| Crystal | Symmetry | Case | Method | Remark | Result | experiment |
|---|---|---|---|---|---|---|
| C$_7$H$_8$O$_2$Te | P$\bar{1}$, triclinic | - | HLE17 | - | electron band mass 3.01 mₑ | - |
| Ni$_{12}$Co$_3$Mn | P4/mmm, tetragonal | - | MEAM (force field) | without LO-TO splitting | top zone-centre optical mode 318 1/cm | - |
| SnSb2Te4 | R-3m | -1.5% uniaxial strain along [1-100] | rev-vdW-DF2 | - | strain energy 1.159 meV per atom; uniaxial stress (tension positive) -0.753 GPa | - |
| Cd$_5$Pb$_2$SeTe$_6$ | R3m, rhombohedral | - | PBEsol | - | V/N 28.1 Å³/atom | - |
| Ni$_3$CoSi$_2$ | P$\bar{6}$m2, hexagonal | - | PET-OMat-S (machine-learned potential) | - | B$_0$ 209 GPa | - |
| Gd$_2$B$_3$C$_2$ | Cmmm, orthorhombic | uniaxial strain ∥ [001]: +0.75% | HSEsol | - | density of electronic states g(E) within roughly 0.2 eV on either side of the Fermi level 0.220 states/eV per atom; spin polarisation near the Fermi level 11.19 %; largest atomic spin magnetic moment 7.059 μ_B | - |
| PtNi2CuGa4 | P4mm | - | r2SCAN | - | formation energy -0.30 eV atom⁻¹ | - |
| Cu$_5$AgNi$_2$ | C2/m, monoclinic | +2% biaxial strain in (010), no Poisson relaxation | HSE06 | - | net magnetic moment μ 0.19 μB per atom | - |
| BiNbO4 | I41/a | - | PBEsol | - | lowest zone-centre optic mode frequency (negative when imaginary) 69.64 1/cm | - |
| Mn$_3$N$_2$ | I4/mmm, tetragonal | - | r2SCAN+SOC | not the ground state | net magnetic moment μ 1.77 μB per atom | - |
| RuPbO$_3$ | P2$_1$/m, monoclinic | - | PBEsol | - | B$_0$ 92 GPa | RuPbO3 (orthorhombic perovskite Pbnm, Pnma): bulk modulus = 189.8 GPa (powder, 300 K, synchrotron XRD in diamond anvil cell) |
| ordered Hf$_{0.5}$Zr$_{0.5}$ZnGa$_2$ | I4/mmm, tetragonal | -0.5% biaxial strain parallel to (110) | BLYP | - | density of electronic states g(E) within roughly 0.2 eV on either side of the Fermi level 0.277 states/eV per atom | - |
| AuPt$_2$Sc | P4/mmm, tetragonal | - | PBEsol | without LO-TO splitting | top zone-centre optical mode 222 1/cm | - |
| Cu$_3$BaO$_4$ | Cmmm, orthorhombic | - | r2SCAN-L | doubtful | net magnetic moment μ 0.12 μB per atom | - |
| Ni | Fm$\bar{3}$m, cubic | uniaxial [111] strain of +1.5%, laterally clamped | r2SCAN+SOC | - | calculated band-gap energy 0.00 eV | unstrained Ni (Fm-3m): band gap = 0 eV (a metal, no gap) |
| Mn4FeRu3Ni4Ga4 | P-43m | +1.5% uniaxial strain along [111], other dimensions held | r2SCAN+rVV10 | - | density of electronic states g(E) within roughly 0.4 eV on either side of the Fermi level 0.532 states/eV per atom; spin polarisation near the Fermi level 59.34 %; largest atomic spin magnetic moment 3.466 μ_B | - |